Computed values

When ScGa2 (Imma) is measured, the volume is 18.06 Å³/atom (diffraction). ScGa2 (space group P6/mmm) was studied in AM05, where its volume equals 17 Å³/atom.
Within Stillinger-Weber (force field), Cd1 Hg3 Se5 Zn1 (space group #44) (at 4 GPa) is found to have a volume of 25 Å³/atom.